{"compound": "CaLaPd", "space_group": "No. 107", "method": "DFT (PBEsol)", "remark": "without LO-TO splitting", "highest zone-center phonon frequency [cm⁻¹]": 174}
{"compound": "PdAgSn₄", "space_group": "No. 123", "method": "MACE-MPA-0 (machine-learned potential)", "remark": "without LO-TO splitting", "highest zone-center phonon frequency [cm⁻¹]": 131}
{"compound": "CaLaYAg", "space_group": "No. 99", "method": "PET-OMat-S (machine-learned potential)", "remark": "without LO-TO splitting", "highest zone-center phonon frequency [cm⁻¹]": 136}
{"compound": "Cs2NaRhF6", "space_group": "Fm-3m", "method": "DFT (r2SCAN)", "remark": "without LO-TO splitting", "highest zone-center phonon frequency [cm⁻¹]": 510}
{"compound": "Zn₂GeO₄", "space_group": "No. 65", "system": "in the Zn₂SnO₄ lattice", "method": "DFT (PBEsol)", "remark": "doubtful: two programs disagree under PBEsol; without LO-TO splitting", "highest zone-center phonon frequency [cm⁻¹]": 615, "experiment": "unstrained Zn2GeO4 (R-3): highest zone-centre phonon = 802 cm⁻¹ (micro-Raman)"}
{"compound": "Cu₂SiS₂Te", "space_group": "No. 44", "system": "pressure: 16 GPa", "method": "DFT (r2SCAN)", "remark": "without LO-TO splitting", "highest zone-center phonon frequency [cm⁻¹]": 610}
{"compound": "SrLaAuSTe₂", "space_group": "No. 63", "system": "(001) biaxial strain, ε∥ = +1.6%, ε⊥ = 0", "method": "DFT (PBEsol)", "remark": "without LO-TO splitting", "highest zone-center phonon frequency [cm⁻¹]": 240}
{"compound": "D019 WIr₃", "method": "hybrid DFT (HSE06)", "remark": "without LO-TO splitting", "highest zone-center phonon frequency [cm⁻¹]": 206}